brownmillerite-type Sr$_2$In$_2$O$_5$, temperature: 300 by self-consistent phonons (a learned potential corrected by r2SCAN, on DFT's structure as the potential relaxed it when warm) => lowest static phonon frequency in the supercell at 300 K (SCPH, r2SCAN-corrected potential) 48 cm^-1, lowest static phonon frequency among unit-cell-doubling modes at 300 K from SCPH using an r²SCAN-corrected interatomic potential 48 cm^-1, static SCPH frequency of the lowest zone-center optical mode at 300 K using an r2SCAN-corrected MLIP 68 cm^-1, SCPH static frequency of the lowest Γ-point optical mode (if polar) at 300 K with an r2SCAN-corrected MLIP 68 cm^-1, anharmonicity measure σ including zero-point motion at 300 K from SCPH with an r2SCAN-corrected potential 0.23, volume at 300 K from SCPH with an r2SCAN-corrected machine-learned potential 15.79 Å3/atom [lab value: volume 15.46 Å³/atom (diffraction)]